monoclinic Ge3Si8C (Cm, #8) was studied in DFT-r2SCAN, where its a equals 8.886 Å, its b equals 3.763 Å, its lattice constant c equals 14.92 Å, its D_calc equals 3.168 g/cm³, its average nearest-neighbor distance ⟨dNN⟩ equals 2.222 Å and its conventional unit-cell parameter β equals 107.2 degrees.
GeBiSbTe4 (C2/m) (-0.5% biaxial strain in the (010) plane) was studied in DFT-r2SCAN, where its a equals 26.59 Å, its b equals 4.322 Å, its lattice constant c equals 7.488 Å, its D_calc equals 7.089 g/cm³, its average nearest-neighbor distance ⟨dNN⟩ equals 2.997 Å and its shortest Ge–X distance (X in the first shell) equals 2.934 Å.
Within DFT-PBEsol, Ag2Ga2SeS3 (P1) (+1.2% biaxial strain in the (001) plane) is found to have an a of 6.820 Å, a b of 6.882 Å, a lattice constant c of 7.858 Å, a D_calc of 4.993 g/cm³, an average nearest-neighbor distance ⟨dNN⟩ of 2.342 Å and a shortest Ga–X distance (X in the first shell) of 2.176 Å.
Within DFT-PBE, MnVN2 (R-3m) is found to have an a of 2.894 Å, a lattice constant c of 14.45 Å, a D_calc of 6.366 g/cm³, an average nearest-neighbor distance ⟨dNN⟩ of 2.056 Å, a shortest V–X distance (X in the first shell) of 2.066 Å and a distance from V to its farthest first-shell neighbor of 2.066 Å.
Ba2H3NO6 (P-62m) (-1% uniaxial strain along [0001]) was studied in DFT-PBEsol, where its a equals 6.909 Å, its lattice constant c equals 3.720 Å, its D_calc equals 4.187 g/cm³, its average nearest-neighbor distance ⟨dNN⟩ equals 1.369 Å, its shortest Ba–X distance (X in the first shell) equals 2.750 Å and its distance from Ba to its farthest first-shell neighbor equals 3.037 Å. In experiments on unstrained Ba2H3NO6 (P-62m), a = 6.907, c = 3.803 Å (single crystal, single-crystal X-ray diffraction).
monoclinic WGeSiO6 (P2, #3) ((010) in-plane biaxial strain of -0.8%) was studied in rev-vdW-DF2, where its a equals 5.342 Å, its b equals 5.047 Å, its lattice constant c equals 5.765 Å, its D_calc equals 4.186 g/cm³, its average nearest-neighbor distance ⟨dNN⟩ equals 1.693 Å and its shortest Si–X distance (X in the first shell) equals 1.592 Å.
orthorhombic Pb2SnSSe2 (Immm, #71) (uniaxially strained by +0.75% along [100]) was studied in DFT-PBEsol, where its a equals 4.254 Å, its b equals 6.000 Å, its lattice constant c equals 12.65 Å, its D_calc equals 7.438 g/cm³, its average nearest-neighbor distance ⟨dNN⟩ equals 2.959 Å and its shortest Se–X distance (X in the first shell) equals 2.971 Å.
rhombohedral ScGaN2 (R-3m, #166) (uniaxially strained by +1.5% along [0001]) was studied in DFT-PBE, where its a equals 3.134 Å, its lattice constant c equals 15.17 Å, its D_calc equals 5.506 g/cm³, its average nearest-neighbor distance ⟨dNN⟩ equals 2.195 Å, its shortest N–X distance (X in the first shell) equals 2.182 Å and its distance from N to its farthest first-shell neighbor equals 2.234 Å.
Within DFT-PBEsol, tetragonal HfVO4 (P-421m, #113) ((001) in-plane biaxial strain of +2%) is found to have an a of 4.777 Å, a lattice constant c of 6.016 Å, a D_calc of 7.099 g/cm³, an average nearest-neighbor distance ⟨dNN⟩ of 1.948 Å, a shortest Hf–X distance (X in the first shell) of 2.063 Å and a distance from Hf to its farthest first-shell neighbor of 2.113 Å.
monoclinic WMoTe4 (P21/m, #11) ((001) in-plane biaxial strain of -2.4%) was studied in rVV10, where its a equals 6.236 Å, its b equals 3.475 Å, its lattice constant c equals 14.58 Å, its D_calc equals 8.306 g/cm³, its average nearest-neighbor distance ⟨dNN⟩ equals 2.774 Å and its shortest Te–X distance (X in the first shell) equals 2.737 Å.
tetragonal HfTiN2 (P4/mmm, #123) was studied in DFT-PBEsol, where its a equals 3.094 Å, its lattice constant c equals 4.366 Å, its D_calc equals 10.11 g/cm³, its average nearest-neighbor distance ⟨dNN⟩ equals 2.183 Å, its shortest N–X distance (X in the first shell) equals 2.183 Å and its distance from N to its farthest first-shell neighbor equals 2.188 Å.
Within DFT-r2SCAN, monoclinic Sc2Cd3SnO8 (Cm, #8) is found to have an a of 18.43 Å, a b of 3.363 Å, a lattice constant c of 6.381 Å, a D_calc of 5.726 g/cm³, an average nearest-neighbor distance ⟨dNN⟩ of 2.085 Å and a conventional unit-cell parameter β of 98.82 degrees.
Within DFT-PBE, orthorhombic Nb2CN (Pmmm, #47) (uniaxially strained by +2.25% along [010]) is found to have an a of 3.112 Å, a b of 6.453 Å, a lattice constant c of 8.901 Å, a D_calc of 7.871 g/cm³, an average nearest-neighbor distance ⟨dNN⟩ of 2.208 Å and a shortest C–X distance (X in the first shell) of 2.185 Å.
Within DFT-r2SCAN, orthorhombic In2Al2AsSb3 (Imm2, #44) is found to have an a of 5.695 Å, a b of 5.795 Å, a lattice constant c of 12.13 Å, a D_calc of 6.003 g/cm³, an average nearest-neighbor distance ⟨dNN⟩ of 2.751 Å and a shortest Sb–X distance (X in the first shell) of 2.768 Å.
wurtzite GaN (P63mc, #186) ((0001) in-plane biaxial strain of +0.5%) was studied in DFT-PBEsol, where its a equals 3.197 Å, its lattice constant c equals 5.171 Å, its D_calc equals 6.074 g/cm³, its average nearest-neighbor distance ⟨dNN⟩ equals 1.951 Å, its shortest Ga–X distance (X in the first shell) equals 1.951 Å and its distance from Ga to its farthest first-shell neighbor equals 1.954 Å. In experiments on unstrained GaN (P63mc), the density is 6.15 g/cm³ (298 K). In experiments on unstrained GaN (wurtzite, P63mc), a = 3.19, c = 5.19 Å (300 K).
rhombohedral CdPbSSe (R3m, #160) ((0001) in-plane biaxial strain of -0.8%) was studied in DFT-PBEsol, where its a equals 4.035 Å, its lattice constant c equals 20.07 Å, its D_calc equals 7.582 g/cm³, its average nearest-neighbor distance ⟨dNN⟩ equals 2.801 Å, its shortest Se–X distance (X in the first shell) equals 2.827 Å and its distance from Se to its farthest first-shell neighbor equals 2.995 Å.
monoclinic ZrO2 ((100) in-plane biaxial strain of +0.8%) was studied in DFT-PBE, where its a equals 5.161 Å, its b equals 5.287 Å, its lattice constant c equals 5.423 Å, its D_calc equals 5.612 g/cm³, its average nearest-neighbor distance ⟨dNN⟩ equals 2.099 Å and its shortest Zr–X distance (X in the first shell) equals 2.063 Å. When ZrO2 (P21/c) is measured, a = 5.148, b = 5.203, c = 5.316 Å (on the paper's own axes). When unstrained ZrO2 (monoclinic, P21/c) is measured, the density is 5.82 g/cm³.
Within DFT-PBEsol, rock-salt TiC (Fm-3m, #225) (under 5 GPa pressure) is found to have an a of 4.267 Å, a D_calc of 5.120 g/cm³, an average nearest-neighbor distance ⟨dNN⟩ of 2.133 Å, a shortest C–X distance (X in the first shell) of 2.133 Å, a distance from C to its farthest first-shell neighbor of 2.133 Å and a ΔV/V0 of -1.787 %. When TiC (Fm-3m) at ambient pressure is measured, the density is 4.9 g/cm³ (fibre). When TiC (NaCl type, Fm-3m) at ambient pressure is measured, a = 4.327 Å (298 K).
GeSc2Se2Te2 (I-4m2) (-1.2% biaxial strain in the (001) plane) was studied in DFT-r2SCAN, where its a equals 5.708 Å, its lattice constant c equals 11.03 Å, its D_calc equals 5.321 g/cm³, its average nearest-neighbor distance ⟨dNN⟩ equals 2.781 Å, its shortest Ge–X distance (X in the first shell) equals 2.822 Å and its distance from Ge to its farthest first-shell neighbor equals 2.856 Å.
Within DFT-r2SCAN, rhombohedral BiRuO3 (R3c, #161) (uniaxially strained by +1.2% along [0001]) is found to have an a of 5.733 Å, a lattice constant c of 12.88 Å, a D_calc of 9.729 g/cm³, an average nearest-neighbor distance ⟨dNN⟩ of 2.116 Å, a shortest O–X distance (X in the first shell) of 2.053 Å and a distance from O to its farthest first-shell neighbor of 2.067 Å.
Within DFT-PBE, tetragonal MnNi3 (P4/mmm, #123) is found to have an a of 2.513 Å, a lattice constant c of 7.085 Å, a D_calc of 8.575 g/cm³ and an average nearest-neighbor distance ⟨dNN⟩ of 2.503 Å.
Within DFT-PBEsol, orthorhombic Ag7Cd (Cmmm, #65) ((010) in-plane biaxial strain of -2%) is found to have an a of 5.631 Å, a b of 8.417 Å, a lattice constant c of 5.650 Å, a D_calc of 10.76 g/cm³, an average nearest-neighbor distance ⟨dNN⟩ of 2.810 Å and a shortest Ag–X distance (X in the first shell) of 2.805 Å.
Within DFT-r2SCAN, tetragonal LaRhGe3 (I4mm, #107) ((110) in-plane biaxial strain of -1.2%) is found to have an a of 4.435 Å, a lattice constant c of 9.958 Å, a D_calc of 7.796 g/cm³, an average nearest-neighbor distance ⟨dNN⟩ of 2.576 Å, a shortest Ge–X distance (X in the first shell) of 2.396 Å and a distance from Ge to its farthest first-shell neighbor of 2.713 Å. In the lab, unstrained LaRhGe3 (body-centred tetragonal, non-centrosymmetric, I4mm) shows a = 4.419, c = 10.049 Å (300 K, powder XRD).
rhombohedral Zn2SnGeO6 (R3, #146) was studied in DFT-PBEsol, where its a equals 5.161 Å, its lattice constant c equals 13.58 Å, its D_calc equals 6.648 g/cm³ and its average nearest-neighbor distance ⟨dNN⟩ equals 1.944 Å.
Within DFT-PBE, SnP3 (R-3m) (at 2 GPa) is found to have an a of 7.405 Å, a lattice constant c of 10.46 Å, a D_calc of 4.246 g/cm³ and an average nearest-neighbor distance ⟨dNN⟩ of 2.345 Å. As measured, SnP3 (R-3m) at ambient pressure has a = 7.366 Å (XRD) and a density of 4.1 g/cm³ (273 K).
Within DFT-PBE, monoclinic Ti5SnN6 (C2/m, #12) ((001) in-plane biaxial strain of +4.5%) is found to have an a of 16.57 Å, a b of 3.187 Å, a lattice constant c of 5.261 Å, a D_calc of 5.661 g/cm³, an average nearest-neighbor distance ⟨dNN⟩ of 2.169 Å and a shortest Ti–X distance (X in the first shell) of 2.117 Å.
trigonal Cs4RhCuC4 (P-3m1, #164) ((11-20) in-plane biaxial strain of +3%) was studied in DFT-PBEsol, where its a equals 5.732 Å, its lattice constant c equals 10.44 Å, its D_calc equals 4.285 g/cm³, its average nearest-neighbor distance ⟨dNN⟩ equals 2.223 Å, its shortest C–X distance (X in the first shell) equals 1.292 Å and its distance from C to its farthest first-shell neighbor equals 1.292 Å.
orthorhombic MgCd3Se4 (Amm2, #38) (uniaxially strained by -3% along [100]) was studied in DFT-PBE, where its a equals 4.225 Å, its b equals 8.697 Å, its lattice constant c equals 12.54 Å, its D_calc equals 4.884 g/cm³, its average nearest-neighbor distance ⟨dNN⟩ equals 2.636 Å and its shortest Cd–X distance (X in the first shell) equals 2.662 Å.
Within DFT-PBE, monoclinic SnGeSi2O8 (C2, #5) ((001) in-plane biaxial strain of -3%) is found to have an a of 7.073 Å, a b of 7.054 Å, a lattice constant c of 7.431 Å, a D_calc of 3.363 g/cm³, an average nearest-neighbor distance ⟨dNN⟩ of 1.674 Å and a shortest O–X distance (X in the first shell) of 1.636 Å.
Within DFT-PBE, zinc-blende SiC is found to have an a of 4.386 Å, a D_calc of 3.156 g/cm³, an average nearest-neighbor distance ⟨dNN⟩ of 1.899 Å, a shortest Si–X distance (X in the first shell) of 1.899 Å and a distance from Si to its farthest first-shell neighbor of 1.899 Å. In experiments on SiC (F-43m), a = 4.36 Å (β (cubic)) and the density is 3.2 g/cm³ (3C, 300 K).
Within PBE+D3(BJ), monoclinic LuNbSe6 (Pm, #6) (under 4 GPa pressure) is found to have an a of 5.195 Å, a b of 3.491 Å, a lattice constant c of 9.139 Å, a D_calc of 7.515 g/cm³, an average nearest-neighbor distance ⟨dNN⟩ of 2.588 Å and a shortest Se–X distance (X in the first shell) of 2.441 Å.
Within DFT-PBE, beta-Sn3N4 (uniaxially strained by +0.75% along [0001]) is found to have an a of 8.920 Å, a lattice constant c of 3.498 Å, a D_calc of 5.678 g/cm³, an average nearest-neighbor distance ⟨dNN⟩ of 2.054 Å, a shortest Sn–X distance (X in the first shell) of 2.047 Å and a distance from Sn to its farthest first-shell neighbor of 2.078 Å. Experimentally, unstrained Sn3N4 (γ, spinel, Fd-3m) has a density of 7.42 g/cm³.